{"formula": "orthorhombic MgSnO2", "sg": "Imma, no. 74", "case": "ε_[010] = -1.2%, uniaxial", "xc": "PBE+D3(BJ)", "calculated band gap [eV]": 1.6}
{"formula": "monoclinic PdZnP4", "sg": "Pc, no. 7", "case": "ε_[001] = -2%, uniaxial", "xc": "DFT (PBEsol)", "calculated band gap [eV]": 0.3}
{"formula": "trigonal BAl2N3", "sg": "P3m1, no. 156", "case": "at p = 6 GPa", "xc": "HSE06@PBE", "calculated band gap [eV]": 4.3}
{"formula": "Hf2SnSiO8", "sg": "P-1", "case": "-1% biaxial strain in the (010) plane", "xc": "DFT (PBE)", "calculated band gap [eV]": 3.0}
{"formula": "trigonal scandium triiodide", "sg": "P-31m, no. 162", "xc": "HSE06 hybrid DFT", "calculated band gap [eV]": 3.0}
{"formula": "tetragonal zirconium titanate", "sg": "P-4m2, no. 115", "experiment": "ZrTiO4 (alloy, Pbcn): band gap 3.65 eV (diffuse reflectance at room temperature)", "xc": "rSCAN", "calculated band gap [eV]": 2.8}
{"formula": "tetragonal CdZnS2", "sg": "P-4m2, no. 115", "case": "under uniaxial strain of -4.5% in the [100] direction, other dimensions fixed", "xc": "GW (G0W0@PBE)", "calculated band gap [eV]": 2.2}
{"formula": "trigonal Nb2S3Te", "sg": "P-3m1, no. 164", "xc": "rev-vdW-DF2", "calculated band gap [eV]": 0.0}
{"formula": "Ge3N4", "sg": "P31c", "case": "+4.5% biaxial strain in the (0001) plane, other dimensions held", "xc": "PBE0", "calculated band gap [eV]": 3.3}
{"formula": "SnGeBi4Se8", "sg": "C2/m", "xc": "vdW-DF-C09", "calculated band gap [eV]": 0.2}
{"formula": "Bi4S3Te3", "case": "isolated sheet, in-plane uniaxial ε = +3%, ⊥ shortest lattice translation", "xc": "HSE06 hybrid DFT", "calculated band gap [eV]": 1.4}
{"formula": "monoclinic GeSi2N4", "sg": "P2_1/m, no. 11", "case": "ε_biax = +1% in the (001) plane", "xc": "revPBE", "calculated band gap [eV]": 3.4}
{"formula": "alpha-silicon nitride", "sg": "P31c, no. 159", "case": "ε_biax = +0.5% in the (0001) plane", "experiment": "unstrained Si3N4 (P31c): optical gap 5.6 eV (powder, diffuse reflectance edge)", "xc": "HSE06@PBE", "calculated band gap [eV]": 6.0}
{"formula": "L10 titanium aluminide", "case": "ε_[100] = +1%, uniaxial", "experiment": "unstrained TiAl (phase not stated): band gap 0 eV (metallic, no gap)", "xc": "DFT (PBE)", "calculated band gap [eV]": 0.0}
{"formula": "monoclinic Ge4SSe2Te", "sg": "Pm, no. 6", "case": "ε_biax = +1% in the (001) plane", "xc": "PBE0@PBE", "calculated band gap [eV]": 1.8}
{"formula": "orthorhombic tridymite (silicon dioxide)", "sg": "C222_1, no. 20", "experiment": "SiO2 (phase not stated): band gap 9.0 eV (300 K)", "xc": "HSE06@PBE", "calculated band gap [eV]": 7.4}
{"formula": "BaSrHf2O6", "sg": "R3m", "case": "on the lattice of BaSrTi2O6", "xc": "HSE06 hybrid DFT", "calculated band gap [eV]": 5.5}
{"formula": "hexagonal MoPb2", "sg": "P6_222, no. 180", "xc": "WC", "calculated band gap [eV]": 0.0}
{"formula": "tetragonal RuCoGaAl", "sg": "P4mm, no. 99", "xc": "DFT (PBE)", "calculated band gap [eV]": 0.0}
{"formula": "IrPt2Ni5Si8", "sg": "Pm", "case": "-1.2% biaxial strain in the (001) plane", "xc": "DFT-LDA", "calculated band gap [eV]": 0.0}
{"formula": "orthorhombic Ga4NPAs2", "sg": "Amm2, no. 38", "xc": "SCAN", "calculated band gap [eV]": 0.0}
{"formula": "SnMgSiGeN4", "sg": "Cm", "case": "+2% biaxial strain in the (001) plane, other dimensions held", "xc": "DFT (PBEsol)", "calculated band gap [eV]": 1.0}
{"formula": "cubic SrCa3F8", "sg": "Pm-3m, no. 221", "case": "ε_[111] = +3%, uniaxial", "xc": "r2SCAN meta-GGA", "calculated band gap [eV]": 7.8}
{"formula": "orthorhombic BaPbZr2O6", "sg": "Amm2, no. 38", "xc": "PBE0@PBE", "calculated band gap [eV]": 5.9}
{"formula": "rhombohedral silicon carbide", "sg": "R-3m, no. 166", "experiment": "SiC (phase not stated): band gap 2.9 eV", "xc": "PBE0@PBE", "calculated band gap [eV]": 1.8}
{"formula": "cubic LiPdGa2", "sg": "Fm-3m, no. 225", "xc": "LAK", "calculated band gap [eV]": 0.0}
{"formula": "SrAl2ZrO6", "sg": "P4/mmm", "xc": "HSE06@PBE", "calculated band gap [eV]": 3.7}
{"formula": "Ti4S4Te3Se", "case": "isolated sheet", "xc": "HSE06 hybrid DFT", "remark": "doubtful: the k-points may have missed a band edge, or a crossing of bands", "calculated band gap [eV]": 0.2}
{"formula": "monoclinic W3MoSe6Te2", "sg": "Pm, no. 6", "xc": "GLLB-SC", "calculated band gap [eV]": 1.2}
{"formula": "As2Te3", "case": "sheet, +0.8% biaxial strain in its plane", "xc": "DFT (PBEsol)", "calculated band gap [eV]": 0.5}
{"formula": "tetragonal NbNO", "sg": "I4_1md, no. 109", "case": "at p = 4 GPa", "experiment": "NbNO (P21/c): band gap 2.1 eV (film)", "xc": "PBE0@PBE", "calculated band gap [eV]": 3.0}
{"formula": "monoclinic HfVO4", "sg": "Pc, no. 7", "xc": "revTPSS", "calculated band gap [eV]": 0.0}